Computed values

* SnSc3B [Pm-3m, no. 221]: r²SCAN+rVV10 E_f -0.70 eV/atom
* ZrMn6Ga2Sn4 [P6/mmm]: r2SCAN E_f -0.16 eV/atom
* MgCaSrSi2O7 [P2_1, no. 4]: r2SCAN E_f -3.23 eV/atom
* Pd21Mn11 [P4/mmm, no. 123]: r2SCAN E_f -0.44 eV/atom
* Li4O3H3Br [P2_1/m, no. 11]: r2SCAN E_f -1.68 eV/atom
* antimony selenide bromide [Pnma, no. 62]: r²SCAN+rVV10 E_f -0.49 eV/atom
* Y2NiGe [P21/m]: r2SCAN E_f -0.72 eV/atom
* SnTa3 [Pm-3n, no. 223]: r2SCAN E_f -0.08 eV/atom
* Mg4TeSe3 [R-3m, no. 166]: r²SCAN+rVV10 E_f -1.33 eV/atom
* Al8Fe4Sc [I4/mmm, no. 139]: r2SCAN E_f -0.37 eV/atom
* dimorphite (As4S3) [Pnma]: r²SCAN+rVV10 E_f -0.12 eV/atom
* Be2Ti3Si3 [Cmcm, no. 63]: r2SCAN E_f -0.61 eV/atom
* Pt2CsS3 [R-3m, no. 166]: r2SCAN E_f -0.84 eV/atom
* Ba8P5H [I-4, no. 82]: r²SCAN+rVV10 E_f -1.21 eV/atom
* B2 CoTi [Pm-3m, no. 221]: OFR2 E_f -0.45 eV/atom [observed: formation enthalpy -82.6 kJ/mol (298 K, direct synthesis calorimetry)]
* CoMn2B2 [P4/mbm, no. 127]: r2SCAN E_f -0.40 eV/atom
* V2Li3Sb4 [P6_3/mmc, no. 194]: r2SCAN E_f -0.35 eV/atom
* Mn6N [C2/m, no. 12]: r2SCAN E_f -0.21 eV/atom
* KIrO3 [Pm-3m]: r2SCAN E_f -1.05 eV/atom
* AlLa3O6 [Cmc2_1, no. 36]: r²SCAN+U E_f -3.72 eV/atom
* MoTi4Ba5O15 [Cmmm, no. 65]: r²SCAN+U E_f -3.25 eV/atom
* Mg2Pt3O8 [R-3m]: r2SCAN E_f -1.34 eV/atom
* BaSrMgAs2 [Cmc21]: r²SCAN+rVV10 E_f -1.30 eV/atom
* YScSi2O7 [P2/c]: r2SCAN E_f -3.47 eV/atom